Formula; Space group; System; measured; Functional; Result
Zn4BeO5; Cc; -; -; r2SCAN meta-GGA; net magnetic moment 0.00 μB per atom
Ba2CaY2C3; P21/m; -; -; r2SCAN meta-GGA; formation energy -0.24 eV per atom
TiFe3Ga2; P-3m1; -; -; r2SCAN meta-GGA; formation energy -0.15 eV per atom
MgGeO3 (magnesium metagermanate); C2221; -; MgGeO3 (Pbca): optical gap 5.68 eV (polycrystal, 295 K, diffuse reflectance); DD-RSH-CAM with spin-orbit coupling; theoretical band gap 7.95 eV
Na2V6O15; P21/m; -; -; r2SCAN+U; volume 11.7 Å³ per atom
K3SnOF5; P21; (10-1) facet; -; r2SCAN meta-GGA; surface energy 0.33 J/m²
NbPt3Si; P4/nmm; compare: mixture; -; LDA against the same mixture relaxed again; energy in LDA above the mixture of its competing phases 23 meV per atom
Ca2Sn (dicalcium stannide); P4/nmm; -; Ca2Sn (Pnma): density 3.47 g/cm³ (single crystal, 273 K); r2SCAN meta-GGA; "density 3.30 g/cm³; energy above competing phases 94 meV/atom; cohesive energy 3.15 eV/atom"